Calculated properties

| Compound | Symmetry | System | Method | Result | measured |
|---|---|---|---|---|---|
| CdZn3S3Se | R3m, #160 | - | SevenNet-0 (machine-learned potential) | incompressibility 63 GPa | - |
| sodium manganese indium selenide (NaMn2InSe4) | I-42m, #121 | - | PBE | electron effective mass m* 0.40 m0 | - |
| Ga-Al compound Ga3Al | I4/mmm, #139 | at 4 GPa | LDA | atomic volume 16.0 Å³/atom | - |
| gallium aluminum nitride (GaAlN2) | P3m1, #156 | - | PBE | unit-cell edge length a 3.173 Å; unit-cell edge length c 15.41 Å; mass per unit volume 4.625 g/cm^3; mean nearest-neighbour (NN) spacing 1.926 Å; shortest Al–X distance (X in the first shell) 1.908 Å; maximum first-shell bond length around aluminum 1.924 Å | - |
| tantalum titanium carbide (Ta2TiC3) | P-3m1, #164 | - | PBE | unit-cell edge length a 3.141 Å; unit-cell edge length c 7.663 Å; mass per unit volume 11.31 g/cm^3; mean nearest-neighbour (NN) spacing 2.212 Å; shortest Ti–X distance (X in the first shell) 2.202 Å; maximum first-shell bond length around titanium 2.202 Å | - |
| bcc antimony | - | - | PBEsol | atomic volume 25.8 Å³/atom | Sb (R-3m): volume = 30.14 Å³/atom (diffraction) |
| BeZn2O3 | Imm2 | - | PBE | unit-cell edge length a 3.030 Å; b 9.225 Å; unit-cell edge length c 4.431 Å; mass per unit volume 5.036 g/cm^3; mean nearest-neighbour (NN) spacing 1.778 Å | - |
| indium gallium cadmium oxide (InGaCdO4) | R3m, #160 | +2.25% shear strain between [1-100] and [11-20] | PET-OMAD-S+D3(BJ) (machine-learned potential) | ΔE vs. the undeformed cell 0.803 meV atom⁻¹; shear stress σs 0.929 GPa | - |
| ZnSnO3 (zinc metastannate) | C2/m, #12 | - | PBE | polycrystalline shear modulus in the Voigt-Reuss-Hill approximation 46.96 GPa; VRH-averaged elastic modulus E 124.5 GPa; νH 0.325; longitudinal wave velocity of the polycrystalline aggregate 5.472 km/s; isotropic aggregate VS 2.786 km/s | - |
| AlCNi3 | Pm-3m, #221 | +3% uniaxial strain along [110] | PBEsol | mass per unit volume 6.808 g/cm^3; mean nearest-neighbour (NN) spacing 2.014 Å; shortest C–X distance (X in the first shell) 1.860 Å; maximum first-shell bond length around carbon 1.879 Å; average lateral strain -1.059 % | - |
| Cd5SSe2Te2 | R3m, #160 | - | revPBE | formation energy from the elements -0.52 eV/atom | - |
| yttrium bismuth oxide (Y2BiO2) | I4/mmm, #139 | +1.5% biaxial strain in the (001) plane | r²SCAN | atomic volume 20.6 Å³/atom | - |